tetragonal Sr2FeMoO6 (I4/mmm): theory against experiment

### Lattice constant a
| source | value | notes |
|---|---|---|
| expt. | 5.57 Å | double perovskite |
| expt. | 5.577 Å | double perovskite, single crystal, 298 K, X-ray diffraction |
| expt. | 5.58 Å | double perovskite, X-ray diffraction |
| r²SCAN | 5.59 Å | calculated |

### Lattice constant c
| source | value | notes |
|---|---|---|
| expt. | 7.9 Å | double perovskite, X-ray diffraction |
| expt. | 7.908 Å | 298 K |
| r²SCAN | 7.89 Å | calculated |

### Band gap
| source | value | notes |
|---|---|---|
| expt. | 0 eV | a metal, no gap |
| r2SCAN+U | 0.00 eV | calculated |
| PBEsol+DMFT | 0.00 eV | calculated |
| HSE06 | 0.00 eV | calculated |
| r²SCAN | 0.00 eV | calculated |
| PBEsol | 0.00 eV | calculated |
| BEEF-vdW | 0.00 eV | calculated |